At the SevenNet-l3i5 (machine-learned potential) level, ordered InP₀.₅Sb₀.₅ (No. 166) shows a shear modulus (Hill average) of 17.71 GPa, a Young's modulus (Hill average) of 48.33 GPa, an elastic constant C11 of 82.85 GPa, an elastic constant C12 of 43.54 GPa, an elastic constant C13 of 51.05 GPa and an elastic constant C33 of 77.27 GPa. At the DFT-PBEsol level, neutral V(Al) in 2H-aluminum phosphide (in the phosphorus-rich limit, using a cell of 48 atoms) shows a formation energy of 4.04 eV. At the HSE06@PBE level, a 2D sheet of tungsten disulfide (WS₂) shows an electron affinity of 3.52 eV. According to PET-OMat-S+D3(BJ) (machine-learned potential), neutral V(Mo) (next to 6 Se) in ordered MoS₀.₅Se₁.₅ (No. 156) (24-atom supercell, elemental reference states) has a formation energy of 4.86 eV. According to DFT-PBEsol, neutral Ti(Hf) in Ti₂Hf₂CN₃ (No. 166) (supercell size: 32 atoms) has a mean outward shift of the defect site's first shell of neighbours of -0.028 Å and a largest shift of a host atom of 0.036 Å. At the LAK level, Ge(N) in aluminum nitride (AlN) (No. 216) (on 1 of 16 sublattice sites) shows a net spin moment of the cell of 1 μB and a largest spin moment on one atom of 0.325 μB. At the DFT-PBEsol level, Cu₂CeGe₂ (No. 139) shows a volume of 16.9 Å³ per atom. According to r2SCAN+D3(BJ), ScBr2Cl (Pm) has a mean electronic relative permittivity of 3.535 and a long-wavelength refractive index (mean over directions) of 1.880. According to rev-vdW-DF2, ordered Sn₀.₃₇₅Ge₀.₆₂₅ (No. 146) has a density of states within about 0.4 eV of the Fermi level of 0.416 states/eV per atom. According to MACE-MPA-0 (machine-learned potential), a (001)-oriented surface of diamond-cubic germanium (No. 227) (slab thickness 14.4 Å, H-passivated) has a surface energy relative to the bulk and H2 molecules of 0.564 J/m². At the DFT-PBEsol level, a (112̄0)-oriented surface of Sn₂ZnNiMg₂ (No. 160) (4.4 Å thick layer) shows a density of states within about 0.2 eV of the Fermi level of 0.645 states/eV per atom. According to MACE-MPA-0 (machine-learned potential), Pb(Ga) (site 1 of 2) in defect chalcopyrite zinc gallium telluride (on 1 of 10 sublattice sites) has a substitution energy of 0.92 eV. At the DFT-PBE level, neutral C(Ge) (next to 4 Ge) in Ge₃C (No. 115) (supercell size: 32 atoms) shows a density of states within about 0.4 eV of the Fermi level of 0.128 states/eV per atom. At the MACE-MPA-0+D3(BJ) (machine-learned potential) level, W₃S₄Se₂ (No. 8) shows a formation energy of -0.82 eV per atom. At the MACE-MPA-0+D3(BJ) (machine-learned potential) level, cubic BaSnO3 (Pm-3m) shows a shear modulus (Hill average) of 87.54 GPa, a Young's modulus (Hill average) of 217.4 GPa, an elastic constant C11 of 264.3 GPa, an elastic constant C12 of 78.50 GPa, an elastic constant C44 of 84.14 GPa and a Poisson's ratio (Hill average) of 0.242. When it is measured, the shear modulus is 99.9 GPa (cubic, ceramic), the Young's modulus is 244 GPa (ceramic, 298 K, 95% dense) and the Poisson's ratio is 0.221 (polycrystal, 95% dense, ultrasonic pulse-echo). According to DFT-PBE, NbTaLi₂O₆ (No. 146) has a hole mass (harmonic mean over directions) of 1.779 m_e. According to DFT (LDA), B(Ge) (site 2 of 2) in ZnMgGe₂O₆ (No. 146) (on 1 of 8 sublattice sites) has a net spin moment of the cell of 0.999 μB and a largest spin moment on one atom of 0.191 μB. At the DFT-PBEsol level, a (100)-oriented surface of CuBiSeO (No. 129) (3.9 Å thick layer) shows a surface energy of 0.48 J/m². According to DFT (LDA), Au substituting for Co (site 3 of 5) in RhCo2 (P-6m2) (12.5% Au) has a density of states within about 0.4 eV of the Fermi level of 1.531 states/eV per atom, a spin polarisation near the Fermi level of -12.07 %, a net spin moment of the cell of 10.01 μB and a largest spin moment on one atom of 1.887 μB. At the DFT-r2SCAN level, the (11-20) surface of wurtzite InSb (P63mc) (9.2 Å film) shows an electron affinity of 3.70 eV. In experiments on InSb (F-43m), the electron affinity is 4.4 eV. According to DFT-PBEsol, Sn₃GeTe₂Se₂ (No. 8) has a density of 6.254 g/cm³, a mean distance to the nearest neighbour of 2.839 Å, a lattice constant a of 8.554 Å, a lattice constant b of 8.514 Å, a lattice constant c of 6.139 Å and a β of the conventional cell of 90.21 °. At the HSE06@PBE level, a (112̄0)-oriented surface of NbLiS₃ (No. 161) (6.3 Å thick layer) shows an electron affinity of 4.46 eV. According to HSE06@PBE, a (001)-oriented surface of ordered Ge₀.₅Si₀.₅O₂ (No. 5) (12.7 Å thick layer) has a theoretical band gap of 4.78 eV. According to DFT-PBE, a 2D sheet of NbBiC₂ (No. 160) (4-layer slab) (remark: doubtful) has a work function of 5.77 eV. According to DFT-PBEsol, Pt₂Zn₃La (No. 191) has a volume of 17.7 Å³ per atom. According to PET-OMat-S (machine-learned potential), a (110)-oriented surface of ordered W₀.₂₅Mo₀.₇₅ (No. 67) (3.9 Å thick layer) has a surface energy of 2.95 J/m². According to TPSS, Al6P3Sb2As (Pm) (remark: doubtful: it includes the strain energy of another functional's geometry) has an energy of mixing from Al2PAs and Al2PSb in the Pm structure of 15.47 meV/atom. At the DFT-PBEsol level, NiLaBN (No. 129) shows a density of states within about 0.2 eV of the Fermi level of 0.398 states/eV per atom. According to DFT-PBE, neutral V(Sc) in AlScY₂N₄ (No. 160) (32-atom supercell, elemental reference states) (remark: doubtful: it includes the strain energy of another functional's geometry) has a formation energy of 9.37 eV. According to DFT-PBEsol, Ru₅CoLu₂B₄ (No. 65) has a mean distance from Ru to its 4 nearest neighbours of 2.156 Å. According to HSE06@PBE, a (112̄0)-oriented surface of HfSrCO (No. 160) (6.9 Å thick layer) has a theoretical band gap of 1.50 eV. At the revPBE level, a 2D sheet of ordered Sn₀.₂₅Ge₀.₇₅S shows an energy of mixing from GeS and SnS as such sheets of 5.466 meV/atom.